We ran evGW0 from r²SCAN on AlScO3 perovskite in No. 62 and found that its minimum direct band gap (evGW0) is 8.36 eV.
We ran r²SCAN+rVV10 on Sc8Te in No. 139 and found that its elongation ratio of the Wulff shape is 1.05, its ECS flatness is 1, its mean surface energy of the equilibrium morphology is 1.04 J/m^2, its ΔEf (5 nm particle) is 0.017 eV/atom and its Wadell sphericity of the Wulff polyhedron is 0.92.
When Ni2In-type AlZr2 is calculated with DFT (r2SCAN), the density is 5.64 g cm⁻³, the energy above the convex hull of competing phases is 11 meV atom⁻¹, the atomization energy per atom is 5.38 eV/atom and the electronic density of states at the Fermi level N(EF) is 0.84 per eV per atom. In experiments on AlZr2 (phase not stated), the density is 5.654 g/cm³ (X-ray density).
We ran r²SCAN+D4 on Bi7ScGe8Te20 in P3m1 and found that its volume per atom is 31 Å^3/atom.
When W2CoLi2O8 in No. 2 is calculated with r²SCAN+U, the maximum local magnetic moment is 2.61 μB, the saturation magnetisation μ_0M_s is 0.00 T and the energy by which FM order is favored over the best competing order is -3 meV per magnetic atom.
When the (221) facet of L12 Zn3Nb in No. 221 is calculated with r²SCAN+rVV10, the WF is 4.1 eV.
We ran DFT (r2SCAN) on Cr2ThB6 in No. 71 and found that its shear modulus μ is 223 GPa and its elastic modulus is 517 GPa.
When Sr2ZnGe2O7 in P-421m is calculated with hybrid DFT (HSE06), the calculated direct band gap is 5.05 eV. Experimentally, it has a band gap of 4.31 eV (powder, 295 K, diffuse reflectance).
When the (2-10) facet of SnCr12Ba17S36 in No. 1 is calculated with DFT (r2SCAN), the γ_surf is 0.6 J/m^2.
We ran DFT (r2SCAN) on the (001) facet of Al5PtSc in No. 123 and found that its γ_surf is 1.4 J/m^2.
When InPO4 in Pnma is calculated with hybrid DFT (HSE06), the E_f is -2.1 eV/atom.
We ran DFT (r2SCAN) on YZr2Ga in Cmcm and found that its bulk modulus K is 74 GPa.
When PbLiF3 in No. 161 is calculated with DFT (r2SCAN), the self-trapped hole (STH) level above Ev is 3.05 eV, the self-trapping energy for holes is 1.27 eV and the energy barrier for small-polaron hopping of holes is 0.504 eV.
We ran r²SCAN+rVV10 on Hg5AgPd6 in No. 10 and found that its density is 14.31 g cm⁻³, its energy above the convex hull of competing phases is -5 meV atom⁻¹, its atomization energy per atom is 3.05 eV/atom and its electronic density of states at the Fermi level N(EF) is 0.23 per eV per atom.
We ran DFT (r2SCAN) on Hf14ZrWO32 in P1 and found that its volume per atom is 12 Å^3/atom.
We ran DFT (r2SCAN) on SrCsH3 in No. 221 and found that its E_f is -0.5 eV/atom.
We ran DFT-PBEsol on Sc4HfN5 in Immm and found that its bulk modulus K is 228 GPa.
When the (110) facet of β1-AlCu3 in No. 225 is calculated with DFT (r2SCAN), the r2SCAN molecular adsorption energy of H2O is -0.55 eV.
When the (100) facet of VSnO4 in No. 109 (on: cation) is calculated with r²SCAN+U, the NH3 adsorption energy at a metal or metalloid cation site is -1.32 eV.
When SnLi2S3 in No. 15 is calculated with r²SCAN+rVV10, the density is 3.52 g cm⁻³, the energy above the convex hull of competing phases is -24 meV atom⁻¹ and the atomization energy per atom is 3.71 eV/atom. As measured, SnLi2S3 (C2/c) has a density of 3.507 g/cm³ (monoclinic, X-ray density).
We ran r²SCANh on InGa11Al4P16 in I-42m and found that its volume per atom is 21 Å^3/atom.
When double perovskite NbScBa2O6 is calculated with r²SCAN+rVV10, the calculated electronic band gap is 3.2 eV.
We ran r²SCAN+rVV10 on the (201) facet of Zr5N2 in No. 15 and found that its WF is 3.0 eV.
We ran DFT (r2SCAN) on Cu2Hf in No. 191 and found that its volume per atom is 15 Å^3/atom.